Computed values

rock salt scandium nitride was studied in r2SCAN (remark: without LO-TO splitting), where its highest Γ-point phonon frequency equals 301 cm^-1. Experimentally, ScN (Fm-3m) has a highest zone-centre phonon of 340.7 cm⁻¹ (film, spectroscopic ellipsometry).
Within PBEsol, NbW3 [Cmmm] (-1.5% biaxial strain in the (001) plane) is found to have a DOS near E_F (about ±0.2 eV) of 0.418 states/eV per atom, a strain energy E_s of 11.21 meV/atom and an average in-plane normal stress (+ tensile, − compressive) of -7.689 GPa.
Y2GaN3 [#156] was studied in AM05, where its electron effective mass m* equals 0.29 m_e.
Within LDA (VWN), Si5Ge3 [#215] (at 0.5 gigapascals) is found to have a calculated band gap E_g of 0.39 eV.
CoNi2Cu [P4mm] (-3% biaxial strain in the (001) plane) was studied in EAM (force field), where its volume equals 10.9 Å³/atom.
Within LAK, chalcopyrite copper indium telluride is found to have a calculated minimum direct energy gap of 0.650 eV. In the lab, it shows a band gap of 0.95 eV.
Within PBEsol, GeSi3O8 [#143] ((0001)-plane biaxial strain: +1.2%) is found to have a strain perpendicular to the (0001) plane of -0.284 %.
Cr2PCl [#115] was studied in PBE, where its largest on-site spin moment equals 3.652 μ_B.